First-principles data

We ran HSE06+D3 on monoclinic ZrHfS2Se2 (space group Cm) and found that its calculated min. direct gap is 1.363 eV.
When orthorhombic divanadium pentoxide (space group Pmmn) ((100) biaxial strain, ε = -3%) is calculated with HSE06, the calculated min. direct gap is 3.544 eV. As measured, unstrained V2O5 (Pmmn) has a smallest direct gap of 2.3 eV (powder, diffuse reflectance).